First-principles data

With r2SCAN+rVV10, we obtain for Rb₃CuCl₄ [Pmn2₁, no. 31] a cell volume per atom of 35 Å³ per atom.
Calculations on YRhIr₂Ga₄ [R3̄m, no. 166] with r2SCAN yield a cell volume per atom of 16 Å³ per atom.
Calculations on C₁₂H₁₄Br₂CdN₂ [P2₁/c, no. 14] with r2SCAN+rVV10 yield a cell volume per atom of 11 Å³ per atom.
Calculations on SrLaIn₂ [P4/mmm, no. 123] with r2SCAN yield a cell volume per atom of 32 Å³ per atom.
Calculations on La5Ru2 [C2/c] with r2SCAN yield a cell volume per atom of 30 Å³ per atom.
Calculations on BaCr₂PaO₈ [P1̄, no. 2] with r2SCAN+U yield a cell volume per atom of 18 Å³ per atom.
Calculations on RbSmGeSe₄ [P2₁2₁2₁, no. 19] with r2SCAN+rVV10 yield a cell volume per atom of 30 Å³ per atom. In experiments on it, the volume is 29.92 Å³/atom (298 K, diffraction).
With r2SCAN, we obtain for GeO2 [I4/m] a cell volume per atom of 11 Å³ per atom. As measured, GeO2 (P42/mnm) has a volume of 9.20 Å³/atom (diffraction).
With r2SCAN, we obtain for KAg₃O₂ [Ibam, no. 72] a cell volume per atom of 18 Å³ per atom.
Calculations on Sc₂MgAg₆ [C2/m, no. 12] with r2SCAN yield a cell volume per atom of 18 Å³ per atom.
With r2SCAN, we obtain for Rb₂PdC₂ [P3̄m1, no. 164] a cell volume per atom of 26 Å³ per atom. In the lab, it shows a volume of 26.30 Å³/atom (diffraction).
With r2SCAN+rVV10, we obtain for C₅H₁₂CuN₂O₄ [P1̄, no. 2] a cell volume per atom of 8 Å³ per atom. In experiments on C5H12CuN2O4 (P-1), the volume is 8.57 Å³/atom (123 K, diffraction).
With r2SCAN, we obtain for Sc4PTeSe2 [P2/m] a cell volume per atom of 21 Å³ per atom.
With r2SCAN, we obtain for ThAu₂Ge₂ [I4/mmm, no. 139] a cell volume per atom of 20 Å³ per atom.
With r2SCAN+U, we obtain for Ni3CoF8 [C222] a cell volume per atom of 12 Å³ per atom.
Calculations on CaAu5Zn2 [Immm] with r2SCAN yield a cell volume per atom of 19 Å³ per atom.
With r2SCAN+U, we obtain for Y₂MnSbO₇ [Imma, no. 74] a cell volume per atom of 12 Å³ per atom.
With r2SCAN+U, we obtain for BiMgFeO₅ [P2₁/c, no. 14] a cell volume per atom of 13 Å³ per atom.
Calculations on Fe₂Ni₅Pt₅ [C2/m, no. 12] with r2SCAN yield a cell volume per atom of 13 Å³ per atom.
With r2SCAN, we obtain for Y₆Ag₅Zn [Cmmm, no. 65] a cell volume per atom of 24 Å³ per atom.
With r2SCAN, we obtain for MgRuPtGa [Pmmm, no. 47] a cell volume per atom of 14 Å³ per atom.
Calculations on Bi₂CuS₄ [Pnma, no. 62] with r2SCAN+rVV10 yield a cell volume per atom of 25 Å³ per atom.
Calculations on wattersite (Hg₅CrO₆) with r2SCAN+U yield a cell volume per atom of 18 Å³ per atom. As measured, it has a volume of 17.91 Å³/atom (diffraction).
Calculations on Tb2Co7B3 [P6/mmm] with r2SCAN yield a cell volume per atom of 12 Å³ per atom.